When nickel phosphorus triselenide (C2/m, monoclinic) ((001) plane strained biaxially by +1.2%) is calculated with LDA (remark: not the ground state), the average DOS within approximately ±0.2 eV of the Fermi level is 0.753 states/eV per atom, the spin polarization near the Fermi level is -0.87 % and the largest local magnetic moment (spin contribution) is 0.500 μB.

We ran WC on TaWB (Cmcm) and found that its average DOS within approximately ±0.2 eV of the Fermi level is 0.307 states/eV per atom.

When Cr2Co (Fd-3m) is calculated with r2SCAN, the average DOS within approximately ±0.2 eV of the Fermi level is 0.934 states/eV per atom.

We ran r2SCAN-L on AgPt3 (Pmmm, orthorhombic) (lattice parameters set to RhPt3 values) and found that its average DOS within approximately ±0.2 eV of the Fermi level is 1.281 states/eV per atom and its mean Fermi velocity ⟨v_F⟩ is 2.889 10⁵ m/s.

When PtNi (R-3m, rhombohedral) is calculated with HSE06, the average DOS within approximately ±0.2 eV of the Fermi level is 0.289 states/eV per atom, the spin polarization near the Fermi level is 1.56 % and the largest local magnetic moment (spin contribution) is 1.170 μB. Experiment gives Ni0.5Pt0.5 (alloy, Fm-3m) an ordered moment of 0.28 μB (for Ni, magnetic diffuse neutron scattering).

We ran r2SCAN on RhSb (P63/mmc) and found that its average DOS within approximately ±0.2 eV of the Fermi level is 0.450 states/eV per atom and its mean Fermi velocity ⟨v_F⟩ is 7.681 10⁵ m/s.

When MoTa3Nb2C3 (P3m1, trigonal) is calculated with HSE06 (remark: doubtful), the average DOS within approximately ±0.2 eV of the Fermi level is 0.276 states/eV per atom.

When PdCu2Sn2 (P-6m2, hexagonal) is calculated with HSE12s, the average DOS within approximately ±0.2 eV of the Fermi level is 0.221 states/eV per atom.

When Co2NiAl3 (P4/mmm, tetragonal) (lattice parameters set to Co2PtAl3 values) is calculated with PBEsol+SOC, the average DOS within approximately ±0.2 eV of the Fermi level is 0.414 states/eV per atom.

We ran PBEsol on Mo3Co3Al2 (R32) (at 8 GPa) and found that its average DOS within approximately ±0.2 eV of the Fermi level is 0.830 states/eV per atom.

When CuNb2S5O (P1, triclinic) (+3% uniaxial deformation along [010]) is calculated with HSE06, the average DOS within approximately ±0.2 eV of the Fermi level is 0.206 states/eV per atom, the total energy per atom referenced to zero strain is 2.937 meV atom⁻¹ and the uniaxial stress (tension positive) is 1.487 GPa.

When B2 PdAl is calculated with PBEsol, the average DOS within approximately ±0.2 eV of the Fermi level is 0.315 states/eV per atom and the mean Fermi velocity ⟨v_F⟩ is 10.46 10⁵ m/s.